First-principles data

| Crystal | Space group | System | expt. | Functional | Remark | Calculated energy gap [eV] |
|---|---|---|---|---|---|---|
| cubic cesium iridium chloride (Cs2IrCl6) | Fm-3m | (111) slab, thickness t = 11.7 Å | - | GGA-PBEsol | - | 0.00 |
| C | Fd-3m | - | band gap 5.5 eV (diamond, bulk) | GW (G0W0@PBE) | - | 5.41 |
| tetragonal chromium niobium oxide (CrNbO4) | I-4m2 | (100) slab, thickness t = 7.7 Å | bulk CrNbO4 (alloy, P42/mnm): band gap 2.39 eV (UV-vis diffuse reflectance) | r2SCAN meta-GGA | - | 1.34 |
| B3 AlAs | - | (110) slab, thickness t = 6.0 Å | bulk AlAs (cubic, F-43m): band gap 2.16 eV (indirect) | HSEsol | - | 0.94 |
| LaOBiTe2 | P4/nmm | (110) surface, 8.5 Å film | - | r2SCAN meta-GGA | - | 0.59 |
| tetragonal BaLi2GeSe4 | I-42m | - | band gap 2.4 eV (tetragonal) | HSE06 hybrid DFT | - | 2.19 |
| trigonal cesium palladium carbide (Cs2PdC2) | P-3m1 | (11-20) slab, thickness t = 11.5 Å | - | HSE06@PBE | - | 2.05 |
| GaAlB2N4 | Cm | (010) surface, 7.1 Å film | - | HSE06@PBE | - | 3.35 |
| MoSeTe | Pmn21 | - | - | HSEsol | - | 0.18 |
| tetragonal lead fluoride (PbF4) | I4/mmm | - | - | PBE+D3(BJ) | - | 1.93 |
| rhombohedral gold gallium telluride (AuGaTe2) | R3m | (11-20) slab, thickness t = 6.7 Å | - | GGA-PBEsol | doubtful: the gap is so narrow that the bands may be crossed or inverted | 0.05 |
| Sc2Ge2S5 | P-3m1 | sheet, 2 layers | - | HSE06 hybrid DFT | - | 1.42 |
| monoclinic InGa5P3SbAs2 | Pm | - | - | PW91 | doubtful: the gap is so narrow that the bands may be crossed or inverted | 0.05 |
| tetragonal ordered Nb4NiSn0.5Si0.5 | P422 | - | - | PW91 | - | 0.00 |
| corundum-type Ga2O3 | - | (0001) slab, thickness t = 6.7 Å | bulk Ga2O3 (α, corundum, R-3c): band gap 5.1 eV | GLLB-SC | - | 5.77 |
| rhombohedral gallium phosphide (GaP) | R-3m | - | GaP (phase not stated): band gap 2.3 eV (rounded value) | WC | - | 0.70 |